Simulation summary

At the PBEsol level, Ga (space group Cmce) (remark: doubtful: the k-mesh, or the interpolation on it, may be too coarse) shows a min. optical phonon freq. at Γ (imag. as negative) of 68.25 cm-1. At the PET-OMat-S+D3(BJ) (machine-learned potential) level, ordered InSe₀.₆₂₅S₀.₃₇₅ (space group Pm, #6) shows a min. optical phonon freq. at Γ (imag. as negative) of 18.54 cm-1. According to PBE, hexagonal CdS (+0.75% biaxial strain in the (0001) plane) has a min. optical phonon freq. at Γ (imag. as negative) of 43.87 cm-1. At the PBEsol level, rutile-type ZrO₂ (space group P4₂/mnm, #136) shows a min. optical phonon freq. at Γ (imag. as negative) of 112.5 cm-1. According to PBEsol+D3, ordered K₀.₅Rb₀.₅Au (space group Fm-3m, #225) (-0.8% biaxial strain in the (001) plane) has a min. optical phonon freq. at Γ (imag. as negative) of 54.21 cm-1. According to MACE-MPA-0 (machine-learned potential), YLaTa₂O₈ (space group C2, #5) has a min. optical phonon freq. at Γ (imag. as negative) of 96.61 cm-1. According to SevenNet-0 (machine-learned potential), CoNi₃W₈ (space group Pm-3m, #221) has a min. optical phonon freq. at Γ (imag. as negative) of -60.71 cm-1. At the MACE-MPA-0 (machine-learned potential) level, Cd2Sn2GeO8 (space group C2/m) shows a min. optical phonon freq. at Γ (imag. as negative) of 31.93 cm-1. According to EAM (force field), FeCo₇ (space group Fmmm, #69) has a min. optical phonon freq. at Γ (imag. as negative) of 117.9 cm-1. According to MACE-MPA-0 (machine-learned potential), CrRuAs₂ (space group Pmc2₁, #26) has a min. optical phonon freq. at Γ (imag. as negative) of 82.72 cm-1. According to vdW-DF2, CuAu-type In₀.₅Ga₀.₅P has a min. optical phonon freq. at Γ (imag. as negative) of 76.10 cm-1. At the PET-OMAD-S (machine-learned potential) level, In₃AsSb₂ (space group Imm2, #44) shows a min. optical phonon freq. at Γ (imag. as negative) of 43.49 cm-1. According to vdW-DF-cx, BaPbHf₂O₆ (space group Amm2, #38) has a min. optical phonon freq. at Γ (imag. as negative) of -27.07 cm-1. According to PBE+D4, a freestanding sheet of Bi₂Te₃ (+2.25% biaxial strain in its plane) has a min. optical phonon freq. at Γ (imag. as negative) of 37.43 cm-1. According to MACE-MPA-0 (machine-learned potential), SrTiO₃ (space group P4mm, #99) (+0.8% biaxial strain in the (001) plane) has a min. optical phonon freq. at Γ (imag. as negative) of -134.2 cm-1. According to PBE, In3GaP4 (space group Amm2) has a min. optical phonon freq. at Γ (imag. as negative) of 53.78 cm-1. According to PBE, Mg₃STe₂ (space group I-4m2, #119) has a min. optical phonon freq. at Γ (imag. as negative) of 49.79 cm-1. At the PET-MAD-S 1.6 (machine-learned potential) level, HfWO₄ (space group P4/mmm, #123) shows a min. optical phonon freq. at Γ (imag. as negative) of -89.94 cm-1. According to MACE-MPA-0 (machine-learned potential), Fe₄P (space group Pm-3m, #221) has a min. optical phonon freq. at Γ (imag. as negative) of -153.7 cm-1. According to PET-OMat-S (machine-learned potential), wurtzite CdO (space group P63mc) (+2% biaxial strain in the (11-20) plane) has a min. optical phonon freq. at Γ (imag. as negative) of 55.00 cm-1. At the PET-OMat-S (machine-learned potential) level, Cu₃CoNi₂P₃ (space group Amm2, #38) shows a min. optical phonon freq. at Γ (imag. as negative) of 87.42 cm-1. At the SevenNet-0 (machine-learned potential) level, FePtAuNi (space group Pmmm, #47) (remark: not the ground state) shows a min. optical phonon freq. at Γ (imag. as negative) of 49.22 cm-1. According to PET-OMAD-S (machine-learned potential), CuPt-ordered InGaAs2 (space group R3m) has a min. optical phonon freq. at Γ (imag. as negative) of 43.60 cm-1. At the r2SCAN level, PtCoAl2 (space group Fm-3m) shows a min. optical phonon freq. at Γ (imag. as negative) of 173.7 cm-1. At the PBEsol level, ordered Mg₀.₂₅Zn₀.₇₅O (space group P3m1, #156) (-2% biaxial strain in the (0001) plane) shows a min. optical phonon freq. at Γ (imag. as negative) of 69.18 cm-1. According to LDA, ordered Sn₀.₅Ge₀.₅O₂ (space group Cmmm, #65) (+2% biaxial strain in the (001) plane, other dimensions held) has a min. optical phonon freq. at Γ (imag. as negative) of 126.0 cm-1. At the PBE+D3 level, MgHgZnTe₃ (space group P3m1, #156) shows a min. optical phonon freq. at Γ (imag. as negative) of 21.34 cm-1. According to PBEsol, α-cristobalite SiO2 (space group P41212) (+2% uniaxial strain along [001]) (remark: doubtful) has a min. optical phonon freq. at Γ (imag. as negative) of 14.55 cm-1. According to LDA, tetragonal GeO₂ (at 8 GPa) has a min. optical phonon freq. at Γ (imag. as negative) of 135.4 cm-1, a mean clamped-ion dielectric constant of 4.141, a n_avg (long-wavelength limit, mean over directions) of 2.035 and a signed birefringence (nε − nω) of 0.081. In the lab, GeO2 (P42/mnm) at ambient pressure shows an electronic permittivity of 4.4 (along c). In the lab, GeO2 (crystalline, 6-coordinated Ge, P42/mnm) at ambient pressure shows a refractive index of 2.016 (at 589 nm, mean over crystal directions if anisotropic). In the lab, GeO2 (hexagonal, P3121) at ambient pressure shows a size of the birefringence of 0.04. According to SevenNet-l3i5 (machine-learned potential), InAl₂As₃ (space group P3m1, #156) (+2.4% uniaxial strain along [0001], other dimensions held) has a min. optical phonon freq. at Γ (imag. as negative) of 52.60 cm-1. At the PET-MAD-S 1.6 (machine-learned potential) level, Mg₂ZnS₂Se (space group Cm, #8) shows a min. optical phonon freq. at Γ (imag. as negative) of 82.46 cm-1. At the GFN1-xTB (tight binding) level, Ga₃P₂As (space group P3m1, #156) shows a min. optical phonon freq. at Γ (imag. as negative) of 53.74 cm-1.